| Compound | Space group | Case | experimental value | Method | Remark | Result |
|---|---|---|---|---|---|---|
| Sn3Se5S | No. 146 | 2D slab, 2L | - | revPBE+D3(BJ) | doubtful | electron affinity (EA) 5.2 eV |
| manganese mercury telluride MnHgTe2 | No. 160 | (11-20) surface, 9.1 Å thick | - | PBEsol | not the ground state | maximum spin magnetic moment on a single atom 4.162 Bohr magnetons |
| zeta-niobium(V) oxide | - | - | Nb2O5 (phase not stated): formation enthalpy -1900.8 kJ/mol, or -2.8144 eV/atom (298 K) | WC | doubtful: it includes the strain energy of another functional's geometry | E_f -2.8 eV per atom |
| (010)-oriented GaAl3As3Sb surface | No. 8 | 10.2 Å thick | - | PBEsol | - | electron affinity (EA) 4.5 eV |
| ZrSi3O8 | Cmmm | (010) surface, 9.5 Å film | - | PBE | doubtful: it includes the strain energy of another functional's geometry | specific surface energy 1.0 J/m² |
| calcium lead iodide CaPbI4 | No. 10 | - | - | PBE+D3(BJ) | - | V/N 41 A^3/atom |
| (100)-oriented ordered Zr0.5Ti0.5Si surface | No. 31 | 5.6 Å thick | - | PBEsol | doubtful: it includes the strain energy of another functional's geometry | specific surface energy 2.1 J/m² |
| CoPtGeSi | No. 4 | - | - | PBE | - | DOS near EF (about ±0.2 eV) 0.395 states/eV per atom |
| Fe-Co compound Fe3Co2 | No. 139 | - | - | PBEsol | - | V/N 11 A^3/atom |
| titania | No. 20 | - | TiO2 (I41/amd): band gap 3.4 eV | HSEsol | - | calculated largest spacing between adjacent energy levels near the Fermi level 4.824 eV; calculated HOMO-LUMO energy gap ΔEHL 4.824 eV |
| indium gallium aluminum phosphide InGaAl4P6 | No. 156 | - | - | GW (G0W0@PBE) | - | calculated E_gap 1.8 eV |
| scandium aluminum gallium nitride Sc6Al3GaN10 | No. 38 | - | - | r2SCAN | - | hole effective mass (harmonic mean over directions) 0.348 m_e; mixing energy relative to Sc3Ga2N5 and Sc3Al2N5 in the I4/mmm structure 0.642 meV per atom |
| (11-20)-oriented ordered Cd0.5Hg0.5Se surface | No. 156 | 6.5 Å thick | - | PBEsol | - | specific surface energy 0.3 J/m² |
| L10 ZnPd | - | In substituting for Pd, 1 in every 16 substituted | - | PBE | - | a-axis lattice constant 2.882 Å; lattice parameter c 3.549 Å; mean dopant-site bond length (CN = 12) 2.822 Å; relative variation of the volume per atom 2.015 % |
| ordered Mg0.5Zn0.5O | No. 8 | - | Mg0.5Zn0.5O (alloy, P63mc): band gap 4.5 eV (film) | HSE06@PBE | - | calculated E_gap 3.6 eV |
| manganese vanadium oxide MnVO4 | No. 31 | (100) surface, 4.3 Å thick | - | PBE | - | electron affinity (EA) 6.0 eV |